| Crystal | Symmetry | System | Functional | Remark | ρ(300 K) [μΩ-cm] | experimental value |
|---|---|---|---|---|---|---|
| orthorhombic P1 Pt1 Y2 | No. 38 | - | GGA-PBEsol | - | 31.3 | - |
| AgPt | P4/mmm | 3 + 3 superlattice | GGA-PBEsol | - | 13.8 | - |
| cubic Ba4 Pt1 | No. 221 | - | r2SCAN meta-GGA | - | 33.3 | - |
| tetragonal Hf1 W3 | No. 123 | - | GGA-PBEsol | - | 7.4 | - |
| MgIrZn | Imma | - | r2SCAN meta-GGA | - | 19.3 | - |
| trigonal C2 Ta1 Zr1 | No. 164 | - | r2SCAN meta-GGA | - | 37.0 | - |
| hexagonal Au1 C1 Zr2 | No. 194 | - | r2SCAN meta-GGA | - | 59.7 | - |
| orthorhombic N4 Ta2 Ti1 Zr1 | No. 25 | - | r2SCAN meta-GGA | - | 30.9 | - |
| hexagonal Ga1 N2 Sn1 Zr4 | No. 187 | - | r2SCAN meta-GGA | - | 31.9 | - |
| cubic ReO3 | No. 221 | - | r2SCAN meta-GGA | - | 6.0 | resistivity 9.2 μΩ cm (295 K) |
| hexagonal Hf2 In1 N1 | No. 194 | - | r2SCAN meta-GGA | - | 23.9 | - |
| cubic Li1 Mg1 Pd1 Sn1 | No. 216 | - | GGA-PBEsol | - | 8.1 | - |
| CoGa2 | P4/mmm | +2% biaxial strain in the (110) plane | r2SCAN meta-GGA | - | 10.5 | - |
| monoclinic C1 N2 Ta1 V2 | No. 8 | at the lattice parameters of TaNb2CN2 | GGA-PBEsol | - | 74.6 | - |
| tetragonal Co6 Ta1 Ti1 | No. 123 | - | GGA-PBEsol | - | 14.5 | - |
| TiMoCN | Pmm2 | - | r2SCAN meta-GGA | - | 51.6 | - |
| rock-salt TaC | No. 225 | uniaxial strain ∥ [110]: +4.5%, transverse dimensions constant | GGA-PBEsol | - | 20.7 | unstrained TaC (cubic (A1), Fm-3m): resistivity 25 μΩ cm |
| Hf2Pd3Ag | P4mm | - | GGA-PBEsol | - | 9.4 | - |
| rhombohedral Ga2 Li1 Sc1 | No. 166 | at the lattice parameters of ScCuGa2 | r2SCAN meta-GGA | - | 22.7 | - |
| CaYPd4In2 | P-6m2 | - | GGA-PBEsol | - | 13.4 | - |
| tetragonal Ba1 P1 Ru2 Si1 | No. 107 | - | r2SCAN meta-GGA | - | 20.0 | - |
| Ca5Mg | P4/mmm | - | r2SCAN meta-GGA | - | 12.2 | - |
| orthorhombic Si6 Ti1 V2 | No. 21 | - | GGA-PBEsol | - | 18.0 | - |
| hexagonal Mo1 Ru3 | No. 194 | - | GGA-PBEsol | - | 19.0 | - |
| tetragonal Al1 In2 Sc3 | No. 123 | - | GGA-PBEsol | - | 29.7 | - |
| orthorhombic Ba2 Cu3 P1 | No. 25 | at the lattice parameters of Ba2Pd3P | GGA-PBEsol | - | 37.1 | - |
| orthorhombic Ir1 Ni1 | No. 59 | - | r2SCAN meta-GGA | - | 11.6 | - |
| tetragonal Au1 P2 Si1 | No. 115 | - | GGA-PBEsol | - | 54.9 | - |
| tetragonal Al4 Sc1 V2 | No. 139 | - | GGA-PBEsol | - | 23.2 | - |
| orthorhombic Al9 Nb1 W1 Zr1 | No. 42 | - | GGA-PBEsol | doubtful | 42.2 | - |
| tetragonal Al2 Cu2 Pd2 Ti1 Zr1 | No. 115 | - | GGA-PBEsol | - | 50.3 | - |
| Pd2Si | P4/nmm | - | r2SCAN meta-GGA | - | 19.9 | Pd2Si (P-62m): resistivity 30 μΩ cm (single crystal, high-purity bulk) |